potassium wolframate (C2/m, no. 12) by HSE06 hybrid DFT -> calculated electronic band gap 6.3 eV
TcRe2 (R-3m, no. 166) by r2SCAN, intrinsic part, bands filled at 300 K -> σSH (r2SCAN, spin ∥ spin current) 198 ħ/e S/cm, r2SCAN SHC -316 ħ/e S/cm
Sc3YO6 (P2_1/m, no. 11) by HSE06 hybrid DFT -> lattice contribution to the thermal conductivity at 300 K, maximum over all directions (Boltzmann transport, HSE06) 8.73 W/m·K
Gd3YO6 (R-3), (14-50) surface by r2SCAN meta-GGA -> surface energy 1.4 J/m2
HfTe4 (P4/mcc, no. 124) by r2SCAN meta-GGA -> phonon mean-free-path at a normalised accumulated thermal conductivity of 0.5 at 300 K (Peierls–Boltzmann equation, r²SCAN) 42.6 nm, τ_4ph⁻¹/τ_tot⁻¹ for heat-carrying modes (r2SCAN-BTE, T = 300 K) 3.0 %
L12 Fe3Ge by r2SCAN meta-GGA -> site magnetic moment (max.) 2.73 μ_B, saturation magnetic polarisation Js 1.85 T, unsigned degree of spin polarisation at EF 19 %, ferromagnetic stabilization energy relative to the lowest competing magnetic order 157 meV per magnetic atom [experimental value: ordered moment 2.2 μB (for Fe, by magnetisation measurements), saturation moment per atom 1.65 μB (cubic L1_2 (ε1), 0 K)]
IrSc3O (Cmcm, no. 63) by Ziman's formula (on r2SCAN's electron-phonon coupling, with PBEsol's spin-orbit correction) -> phonon-limited TCR at 300 K 0.377 % per K
(10-14)-oriented rhombohedral CuLaO3 surface by r2SCAN+U -> surface energy 1.2 J/m2
Y3GaTe2 (C2/m) by r2SCAN meta-GGA -> V/N 29 Å³/atom
NaCu3O2 (Ibam) by HSE06 hybrid DFT -> magnetization M 0.0 μ_B/atom
MgAg2SiTe4 (I-4, no. 82) by r2SCAN, static, by perturbation theory -> static Kurtz–Perry effective NLO coefficient dKP 57.684 pm/V, max. static d_eff (all polarizations parallel) 78.81 pm/V
Y3SbSe2 (Immm, no. 71) by r2SCAN meta-GGA -> V/N 26 Å³/atom
TiSiO4 (I41/amd) by a calculation of effective masses (r2SCAN on HSE06's structure, without spin-orbit coupling) -> splitting between the top two valence bands at the VBM 0.58 eV
Ir2Hg2O7 (Fd-3m, no. 227) by r2SCAN meta-GGA -> bulk modulus 192 GPa
Cu2PdSc2 (I4/mmm, no. 139) by DFT (PBEsol) -> electrical resistivity of a square nanowire 8 nm wide at 300 K 17.7 μΩ-cm
GaAl3N4 (Pm) by r2SCAN with independent particles and HSE06's gap -> Abbe value 40.2, polarization-dependent absorption edge shift 0.09 eV, ion-clamped dielectric constant within the independent-particle approximation (IPA) 4.19, photovoltaic efficiency limit for an absorber thickness of 500 nm 0.0 %, absorption coefficient at 589 nm 0.00 per μm
CaBr2·2H2O (Pbcn, no. 60) by r2SCAN+rVV10 -> formation energy -1.5 eV atom⁻¹
ordered Cd0.2Zn0.8O (Cmc2_1, no. 36) by HSE06 hybrid DFT -> calculated smallest direct gap 2.10 eV
AlPdLi2 (F-43m, no. 216) by r2SCAN meta-GGA -> √⟨v_F²⟩ 9.46 10⁵ m/s, plasma energy along the a direction 7.64 eV, Drude plasma frequency for E ∥ b 7.64 eV, ωp,c 7.64 eV
tricopper arsenide (Pm-3m, no. 221) by r2SCAN meta-GGA -> formation energy 0.0 eV atom⁻¹ [experimental value: Cu3As (phase not stated): formation enthalpy -2.8 kcal/mol (298 K)]
Ru6Ta2B (Fm-3m, no. 225) by r2SCAN meta-GGA -> G 149 GPa, elastic modulus 383 GPa
CrVP4O14 (P1, no. 1) by r2SCAN+U -> volumetric mass density 2.97 g/cc, decomposition energy ΔEd (compound minus competing phases) 27 meV per atom
HfRb2S3 (Pnma, no. 62) by r2SCAN+rVV10 -> V/N 30 Å³/atom
Pr3Cu4Si4 (Immm), (112) surface by r2SCAN meta-GGA -> surface energy 1.4 J/m2